Calculated properties

With DFT (PBEsol), we obtain for ZrNbPt6 [P4/mmm, #123] a bulk modulus K of 264 GPa.

With r2SCAN+U, we obtain for Cu2MoO5 [C2/m, #12] a highest Γ-point phonon frequency without LO–TO splitting of 948 1/cm, a strongest IR peak intensity normalized to the sum of all IR intensities of 22 %, an IIR of the most intense line of 1209 km/mol per formula unit and a volume-normalised total infrared band strength of 51.00 km/mol per Å³.

With r2SCAN+rVV10, we obtain for CuCdAlS3 [C222] a cell volume per atom of 20.2 Å³ per atom.

With DFT (r2SCAN), we obtain for the (2 1 1) surface of C15 ZrZn2 a specific surface energy of 1.73 J m-2.

Calculations on defect chalcopyrite CdGa2Se4 with strained cells' stresses (r2SCAN+rVV10) yield a longitudinal elastic modulus (AMSET input) of 70 GPa.

Calculations on VO2(B) with Boltzmann equation in r2SCAN (remark: without scattering by electrons or spins) yield a r2SCAN Boltzmann-transport lattice thermal conductivity anisotropy (highest/lowest direction) at 300 K of 1.35, a κ_lat along the lowest-conductivity axis (T = 300 K, BTE, r²SCAN) of 7.33 W/mK and an avg. lattice thermal conductivity (LTC) at 300 K with the r2SCAN meta-GGA of 8.3 W/mK. In the lab, VO2 (P21/c) shows a thermal conductivity of 3.5 W/(m K) (polycrystal, 99% dense, 295 K, laser flash).

With r2SCAN+rVV10, we obtain for monoclinic NaSbS2 [C2/c] an E_form of -0.81 eV per atom.

With linear response in LDA, we obtain for NiAs-type ScTe [P63/mmc] a highest Stoner factor of 0.45.

With DFT (r2SCAN), we obtain for Sc3Ni4Si4 [Immm, #71] an E_form of -0.86 eV per atom.

Calculations on Mg6Se5S [C2/m, #12] with AMSET without the carriers' screening of phonons (r2SCAN's bands fitted to HSE06's, with spin-orbit coupling) yield a relative contribution of polar optical phonons to hole scattering in the pure crystal at 900 K of 94 %, an AMSET p-type PF_best/PF_worst at 900 K and the optimal doping for the best axis of 1.3, a p-type PF_max (AMSET, best axis, 900 K) of 9.0 μW/(cm K²), an AMSET electrical conductivity at 900 K for a hole concentration of 10¹⁹ cm⁻³ of 4 S/cm and a μh (p = 10¹⁹ cm⁻³, 900 K, AMSET) of 3 cm²/Vs.

With hybrid DFT (HSE06), we obtain for Cu3Nb7O19 [P63/m, #176] a calculated electronic band gap of 1.72 eV.

Calculations on LiGdTe2 [P3m1, #156] with hybrid DFT (HSE06) yield a calculated Eg^dir of 2.65 eV.

With r2SCAN+rVV10, we obtain for K2AgIrBr6 [P-3m1] a cell volume per atom of 30.8 Å³ per atom.

With DFT (r2SCAN), we obtain for ScRh6Ge4 [P-6m2, #187] a net magnetic moment μ of 0.00 μB per atom.

Calculations on Li3Pb [Fm-3m, #225] with DFT (r2SCAN) yield a cell volume per atom of 18.6 Å³ per atom. In experiments on it, the volume is 18.69 Å³/atom (diffraction).

Calculations on LiGeBO4 [I-4] with r2SCAN, harmonic yield a lowest optical phonon frequency ω_opt(Γ) in r2SCAN (< 0 if imaginary) of 242 1/cm, a highest Γ-point phonon frequency without LO-TO splitting (r2SCAN) of 924 1/cm, an ω_min at cell-doubling q-points (r2SCAN, negative if imaginary) of 94 1/cm, a largest imaginary phonon frequency (r2SCAN, given as negative, 0 if none) of 0 1/cm, a maximum phonon wavenumber at the r2SCAN level of 1095 1/cm and a ⟨ωph⟩ (r2SCAN) of 530 1/cm.